Simulation summary

Within HSE06+D3, monoclinic C<sub>3</sub>IN in P2<sub>1</sub>/m is found to have a lowest ω<sub>opt</sub>(Γ) (< 0 if imaginary) of 23.15 1/cm. rhombohedral NbS<sub>2</sub> in R-3m (-1% biaxial strain in the (0001) plane) was studied in HSE06+D3(BJ), where its lowest ω<sub>opt</sub>(Γ) (< 0 if imaginary) equals 242.5 1/cm. trigonal NiPtSb<sub>2</sub> in P-3m1 was studied in HSE06, where its lowest ω<sub>opt</sub>(Γ) (< 0 if imaginary) equals 86.42 1/cm. Within PBEsol, rhombohedral Rb<sub>3</sub>K<sub>3</sub>TeS<sub>2</sub>Se<sub>3</sub> in R3 (+1.5% uniaxial strain along [1-100], other dimensions held) is found to have a lowest ω<sub>opt</sub>(Γ) (< 0 if imaginary) of 26.50 1/cm. orthorhombic HfSH<sub>2</sub> in Pmn2<sub>1</sub> (on the lattice of HfSeH2) was studied in PBEsol, where its lowest ω<sub>opt</sub>(Γ) (< 0 if imaginary) equals 93.79 1/cm. Within HSE12s, cubic MgYCo<sub>4</sub> in F-43m (remark: doubtful) is found to have a lowest ω<sub>opt</sub>(Γ) (< 0 if imaginary) of -335.2 1/cm. CsNaH2I4 in I422 was studied in PBEsol, where its lowest ω<sub>opt</sub>(Γ) (< 0 if imaginary) equals -56.50 1/cm, its mean clamped-ion dielectric constant equals 3.682, its mean long-wavelength refractive index equals 1.919 and its extraordinary minus ordinary refractive index equals -0.295. rhombohedral ordered Hg<sub>0.75</sub>Zn<sub>0.25</sub>Se in R3m was studied in SevenNet-0 (machine-learned potential), where its lowest ω<sub>opt</sub>(Γ) (< 0 if imaginary) equals 16.64 1/cm. K2NiF4-type Rb2ZnF4 in I4/mmm was studied in r²SCAN, where its lowest ω<sub>opt</sub>(Γ) (< 0 if imaginary) equals 78.61 1/cm, its mean clamped-ion dielectric constant equals 2.203, its mean long-wavelength refractive index equals 1.484 and its extraordinary minus ordinary refractive index equals -0.009. Within r²SCAN, Zr2CSb in P63/mmc is found to have a lowest ω<sub>opt</sub>(Γ) (< 0 if imaginary) of 79.80 1/cm. Within PET-MAD-S 1.6 (machine-learned potential), tetragonal BaCa<sub>2</sub>PSb in P4mm is found to have a lowest ω<sub>opt</sub>(Γ) (< 0 if imaginary) of 54.22 1/cm. Within LDA, tetragonal ordered CdSe<sub>0.25</sub>Te<sub>0.75</sub> in P4/mmm is found to have a lowest ω<sub>opt</sub>(Γ) (< 0 if imaginary) of 12.70 1/cm. monoclinic K<sub>2</sub>CaZrS<sub>4</sub> in P2/m was studied in Hartree-Fock, where its lowest ω<sub>opt</sub>(Γ) (< 0 if imaginary) equals 80.31 1/cm. Within HSE06, tetragonal LaHg<sub>3</sub>Al in I4mm (+0.5% biaxial strain in the (001) plane) is found to have a lowest ω<sub>opt</sub>(Γ) (< 0 if imaginary) of 35.83 1/cm. Within rev-vdW-DF2, 1T-SnS<sub>2</sub> is found to have a lowest ω<sub>opt</sub>(Γ) (< 0 if imaginary) of 194.2 1/cm, an isotropic average of the lattice thermal conductivity tensor at 300 K of 9.502 W/(m·K), a 300 K lattice thermal conductivity (LTC) transverse to the c axis of 13.18 W/(m·K) and a direction-averaged lattice contribution to the thermal conductivity at 300 K with every element isotopically pure of 9.688 W/(m·K). Experimentally, SnS2 (P-3m1) has a thermal conductivity of 3.45 W/(m K) (nanostructure, 16 nm, in the basal plane, 295 K, microfabricated thermoelectric measurement platform). Within r²SCAN, tetragonal BaZnGa<sub>2</sub>Al in I-4m2 (-1% uniaxial strain along [001]) is found to have a lowest ω<sub>opt</sub>(Γ) (< 0 if imaginary) of 73.87 1/cm.